tetragonal TiSnS<sub>4</sub> (I-4, tetragonal) | r²SCAN | lowest q = 0 optical phonon frequency ν<sub>opt</sub> (minus sign if imaginary): 80.80 cm⁻¹ | isotropic average of the lattice thermal conductivity tensor at 300 K: 1.917 W/m·K | κ<sub>ph</sub> ∥ c at 300 K: 2.579 W/m·K | lattice thermal conductivity (κ<sub>xx</sub> + κ<sub>yy</sub> + κ<sub>zz</sub>)/3 at 300 K with one isotope per element: 1.930 W/m·K
rhombohedral CaReF<sub>6</sub> (R-3, rhombohedral) | r²SCAN (remark: without LO-TO splitting) | highest Γ-point phonon frequency: 669 cm⁻¹
monoclinic MgAgScTe<sub>3</sub> (Cm, monoclinic) | PBEsol | lowest q = 0 optical phonon frequency ν<sub>opt</sub> (minus sign if imaginary): 26.45 cm⁻¹ | orientationally averaged electronic relative permittivity ε<sub>r</sub>,∞: 7.665 | long-wavelength index of refraction (isotropic average): 2.768
rhombohedral Cd<sub>2</sub>Mg<sub>3</sub>S<sub>2</sub>Te<sub>3</sub> (R3m, rhombohedral), +2% equibiaxial strain in (0001), other strain components zero | TASK | calculated E<sub>g</sub>: 2.03 eV
CaRh2TlPb (I4mm), at 5 GPa | SevenNet-0 (machine-learned potential) (remark: doubtful: it relaxed to a cell whose proportions differ from the given one's by over 8%; without LO-TO splitting) | highest Γ-point phonon frequency: 209 cm⁻¹
tetragonal PbTe<sub>3</sub> (P4/mmm, tetragonal) | PBEsol | average volume per atom: 32.4 A^3/atom
orthorhombic Sn<sub>2</sub>Ge<sub>4</sub>SiC (Fmm2, orthorhombic), uniaxially strained by +2.4% along [001], zero transverse strain | vdW-DF2 | calculated E<sub>g</sub>: 0.00 eV
hexagonal IrCu<sub>3</sub> (P6<sub>3</sub>/mmc, hexagonal) | MACE-MPA-0 (machine-learned potential) | elastic tensor component C<sub>44</sub>: 39.48 GPa | Poisson's ratio from the Hill-averaged bulk and shear moduli: 0.365 | polycrystalline P-wave velocity: 4.311 km/s | transverse acoustic velocity v<sub>T</sub> in polycrystalline form: 1.988 km/s | Debye characteristic temperature from elastic data: 286.3 K
rhombohedral CdIn<sub>2</sub>SnO<sub>6</sub> (R3, rhombohedral) | PBEsol (remark: doubtful) | orientationally averaged electronic relative permittivity ε<sub>r</sub>,∞: 5.138 | long-wavelength index of refraction (isotropic average): 2.267
NiRe2O8 (P-3m1), +3% biaxial strain in the (0001) plane, other dimensions held | RS-DDH | calculated E<sub>g</sub>: 6.00 eV
As4Se4Br3Cl (Cm), on the lattice of Sb4Se4Br3Cl | PET-MAD-S 1.6+D3(BJ) (machine-learned potential) (remark: without LO-TO splitting) | highest Γ-point phonon frequency: 300 cm⁻¹
cubic ZrCo<sub>5</sub> (F-43m, cubic) | EAM (force field) | average volume per atom: 12.6 A^3/atom
tetragonal Cs<sub>2</sub>Ba<sub>2</sub>AsSb (P4mm, tetragonal), under an applied pressure of 1 GPa | PBEsol | lowest q = 0 optical phonon frequency ν<sub>opt</sub> (minus sign if imaginary): 25.20 cm⁻¹
BaSrSe2O6 (R-3), +0.5% uniaxial strain along [1-100] | HSE06 | calculated direct gap E<sub>g</sub>,dir: 5.953 eV
tetragonal SnPbTe<sub>2</sub> (P4/mmm, tetragonal) | PET-OMAD-S (machine-learned potential) | bulk elastic modulus: 43 GPa
rhombohedral Y<sub>2</sub>SiS (R-3m, rhombohedral) | PBEsol | elastic tensor component C<sub>13</sub>: 58.47 GPa | elastic tensor component C<sub>33</sub>: 132.4 GPa | elastic tensor component C<sub>44</sub>: 72.57 GPa | Poisson's ratio from the Hill-averaged bulk and shear moduli: 0.278 | polycrystalline P-wave velocity: 5.512 km/s | transverse acoustic velocity v<sub>T</sub> in polycrystalline form: 3.058 km/s
rhombohedral ZnSe (R3m, rhombohedral) | PBEsol (remark: doubtful) | static dielectric constant κ: 10.2 [experimental value: ZnSe (F-43m): static permittivity = 9.1 (unclamped)]
monoclinic CsGaTe<sub>2</sub> (C2, monoclinic) | PBEsol | lowest q = 0 optical phonon frequency ν<sub>opt</sub> (minus sign if imaginary): 20.70 cm⁻¹ | orientationally averaged electronic relative permittivity ε<sub>r</sub>,∞: 4.864 | long-wavelength index of refraction (isotropic average): 2.205
orthorhombic HfNbTa<sub>2</sub>Ge<sub>2</sub> (Cmcm, orthorhombic), under an applied pressure of 10 GPa | BEEF-vdW | average volume per atom: 17.1 A^3/atom
BiSbOS2 (P4/nmm), +3% biaxial strain in the (001) plane, other dimensions held | SevenNet-l3i5+D3(BJ) (machine-learned potential) (remark: without LO-TO splitting) | highest Γ-point phonon frequency: 481 cm⁻¹
HP3-SiS<sub>2</sub>, (100) in-plane biaxial strain of +1.6% | HSE06 | calculated direct gap E<sub>g</sub>,dir: 4.421 eV
SnHgAu2SSe3 (Cm, #8) | PET-OMAD-S (machine-learned potential) | bulk elastic modulus: 34 GPa
orthorhombic ScMnFe<sub>2</sub>Co<sub>2</sub> (Imm2, orthorhombic) | HSE06 (remark: doubtful: it relaxed to a cell whose proportions differ from the given one's by over 8%) | density of states N(E) averaged over approximately E<sub>F</sub> ± 0.4 eV: 0.432 states/eV per atom | electron spin polarization in an energy window around E<sub>F</sub>: -29.00 % | highest phonon frequency at q = 0 for the cell used in the calculation: 332.9 cm⁻¹ | maximum local spin moment: 4.095 μB
hexagonal SrAg<sub>5</sub> (P6/mmm, hexagonal), +3% equibiaxial strain in (11-20), other strain components zero | r²SCAN | average nearest-neighbor distance: 2.951 Å | min. Ag–1NN distance: 2.844 Å | d<sub>max</sub> from Ag to its first coordination shell: 2.933 Å
trigonal ZnI<sub>2</sub> (P-3m1, trigonal) | r²SCAN+D3(BJ) | calculated E<sub>g</sub>: 2.33 eV [experimental value: ZnI2 (I41/acd): band gap = 4.75 eV]
tetragonal Ti<sub>3</sub>MoGe<sub>2</sub> (P4/mmm, tetragonal) | PET-MAD-S 1.6 (machine-learned potential) | bulk elastic modulus: 137 GPa
Ti4Ta4SiGe3 (Amm2) | MACE-MPA-0 (machine-learned potential) | average volume per atom: 17.1 A^3/atom
perovskite KTaO<sub>3</sub>, uniaxially strained by +1.2% along [001] | vdW-DF-C09 | average volume per atom: 12.8 A^3/atom [experimental value: unstrained KTaO3 (Pm-3m): volume = 12.69 Å³/atom (298 K, diffraction)]
orthorhombic BaNi<sub>3</sub>O<sub>4</sub> (Cmmm, orthorhombic) | HSE06 | maximum local spin moment: 1.616 μB
Cd3HgMn2Te6 (P3m1), on the lattice of Cd3HgZn2Te6 | r²SCAN | lowest q = 0 optical phonon frequency ν<sub>opt</sub> (minus sign if imaginary): 15.63 cm⁻¹
NiAs-type MgTe | PBEsol | average volume per atom: 25.8 A^3/atom [experimental value: MgTe (P63mc): volume = 32.42 Å³/atom (diffraction)]
cubic MgZr<sub>3</sub> (Pm-3m, cubic) | r²SCAN | electron-phonon resistivity at 300 K: 98.9 μΩ cm